Calculated properties

TaHfN2 [P-6m2, No. 187] by DFT (PBE) -> volume 11 Å³ per atom
rutile MoO2 [P42/mnm] by DFT-LDA -> density of states within about 0.2 eV of the Fermi level 1.137 states/eV per atom, spin polarisation near the Fermi level 16.81 %, largest spin moment on one atom 0.453 μB
InSe [Pnnm] by DFT (PBEsol) -> lowest optical phonon at the zone centre (negative if imaginary) 36.16 cm⁻¹
Li3As [Fm-3m] by GW (G0W0@PBE) -> theoretical smallest direct gap 3.228 eV
ordered W0.5Mo0.5N [P3m1, No. 156] by PET-OMat-S (machine-learned potential) -> lowest optical phonon at the zone centre (negative if imaginary) 85.38 cm⁻¹
Hf3Ge3N8 [R3, No. 146] by HSE06@PBE -> theoretical band gap 2.2 eV
ordered Ba0.5Sr0.5ZrO3 [I4/mmm, No. 139] by DFT (PBEsol) -> volume 14 Å³ per atom
layered perovskite Sr2MoO4 [I4/mmm], +1.6% biaxial strain in the (100) plane, other dimensions held by DFT (PBEsol) (remark: doubtful) -> energy relative to the unstrained cell 7.583 meV/atom
SrBaNBr [R3m, No. 160], +2.4% [0001] uniaxial strain by DFT (PBE) -> theoretical smallest direct gap 1.642 eV
ordered Zr0.75Ti0.25O2 [Amm2, No. 38] by DFT (PBE) -> theoretical band gap 2.8 eV
MoCaPb2O6 [Fm-3m, No. 225] by DFT (PBE) -> mean electron mass 0.73 electron masses
LaScGe [I4/mmm] by DFT (PBE) -> density of states within about 0.2 eV of the Fermi level 1.342 states/eV per atom
PtZrSi [P4222, No. 93] by DFT (PBEsol) -> lattice constant a 6.149 Å, lattice constant c 6.028 Å, density 9.164 g/cm³, mean distance to the nearest neighbour 2.613 Å, shortest distance from Zr to its first shell of neighbours 2.648 Å, longest distance from Zr to its first shell of neighbours 3.074 Å
magnesium germanium nitride [R-3m, No. 166], under biaxial strain of -2% in the (0001) plane by DFT (r2SCAN) -> mean electronic relative permittivity 5.578, long-wavelength refractive index (mean over directions) 2.362, birefringence (extraordinary less ordinary index) -0.150
GeSi2 [P-3m1] by rSCAN -> volume 21 Å³ per atom
Sc2CdO4 [Fd-3m, No. 227] by MACE-MPA-0+D3(BJ) (machine-learned potential) -> energy of formation -3.0 eV per atom
C14 Mn2Ti by RPBE -> energy of formation -0.2 eV per atom [measured: formation enthalpy = -87 kJ/mol (give or take 0.023, at 298 K, by drop calorimetry)]
lithium hydroxide [P4/nmm, No. 129], under uniaxial strain of +1.5% in the [100] direction, other dimensions fixed by DFT-LDA -> mean electronic relative permittivity 2.415, long-wavelength refractive index (mean over directions) 1.554 [measured: unstrained LiOH (P4/nmm): refractive index = 1.464 (at 589 nm)]
In2AgLiSe4 [I-4, No. 82] by DFT (PBEsol) -> mean electron mass 0.11 electron masses
Cu8Ag2TaY [R3m, No. 160] by SevenNet-l3i5 (machine-learned potential) -> shear modulus (Hill average) 36.77 GPa, Young's modulus (Hill average) 100.8 GPa, elastic constant C11 188.1 GPa, elastic constant C12 109.6 GPa, elastic constant C13 99.26 GPa, elastic constant C33 185.2 GPa
ZrSiC2 [R3m, No. 160], +2.25% [0001] uniaxial strain by DFT (PBEsol) -> energy relative to the unstrained cell 6.389 meV/atom, uniaxial stress, positive in tension 6.913 GPa
NiPdGe2 [P21/m, No. 11], -0.75% [010] uniaxial strain by DFT (PBEsol) -> volume 14 Å³ per atom
TaTiPb2O6 [P4/mmm, No. 123] by PW91 -> net moment 0.0 μB per atom
Sb2SSeTe [R3m, No. 160] by PBE0 (remark: doubtful: the step to a band edge, which was taken from another method's bands, may not hold here) -> theoretical smallest direct gap 0.817 eV